DFT results

* Fe₂AsCl, free-standing 2D crystal: PBE (remark: doubtful) electron work function 5.2 eV
* rock-salt NaBr (Fm-3m), (110) surface, 6.4 Å film: PBE+D4 E_surf 0.4 J/m2; vs measured: NaBr (Fm-3m): surface energy 0.178 J/m² ((001) face, extrapolated to 0 K, cleavage or contact angle)
* ordered Mg₀.₅Zn₀.₅Te (Pmn2₁, No. 31), V_Mg (q = 0), 32-atom supercell, elemental reference states: PBE formation enthalpy 3.6 eV
* HfSn₂GeO₈ (P2/m, No. 10): MACE-MPA-0 (machine-learned potential) ΔEf -2.2 eV per atom
* ordered ZnTe₀.₇₅S₀.₂₅ (P-43m, No. 215): PBE+U+D3(BJ) mean atomic volume 26 Å^3/atom
* HfNbN₂ (P-6m2, No. 187), (11-20) surface plane, t_film = 6.1 Å: PBE electron work function 3.9 eV
* ScGe₂SbSe₅ (P3m1, No. 156), free-standing 2D crystal, 1 ML: LDA (remark: doubtful) ionization energy 6.4 eV
* CuSbS₂ (Pnma, No. 62), (100) surface plane, t_film = 9.0 Å: PBE+D3(BJ) (remark: doubtful: it includes the strain energy of another functional's geometry) E_surf 0.7 J/m2
* kalsilite (KAlSiO₄) (P6₃, No. 173): r2SCAN a-axis lattice constant 5.151 Å, length of lattice vector c 8.780 Å; vs measured: a = 5.16, c = 8.703 Å (kalsilite, 298 K, X-ray diffraction)
* Mo₂ReS₆ (Cm, No. 8): PBE+D3(BJ) mean atomic volume 17 Å^3/atom
* antiferrodistortive SrTiO₃: HSEsol calculated energy band gap 3.4 eV; vs measured: band gap 3.26 eV (perovskite, single crystal, 3 K, optical absorption)
* orthorhombic Sr₂Si: PET-OMAD-S (machine-learned potential) mean atomic volume 32 Å^3/atom; vs measured: volume 33.35 Å³/atom (diffraction)
* B1 PbSe, (110) surface plane, t_film = 13.2 Å: r2SCAN+rVV10 calculated lowest direct bandgap 1.178 eV; vs measured: bulk PbSe (rocksalt, Fm-3m): smallest direct gap 0.29 eV (300 K)
* Mn₂RuPtP₂ (Pmn2₁, No. 31): PBEsol ΔEf -0.5 eV per atom
* NbAu₃ (Fm-3m, No. 225): PBE mean atomic volume 18 Å^3/atom
* TiSi (Cmmm, No. 65), (010) surface plane, t_film = 12.7 Å: vdW-DF-cx electronic density of states near the Fermi level (within about 0.2 eV) 0.682 states/eV per atom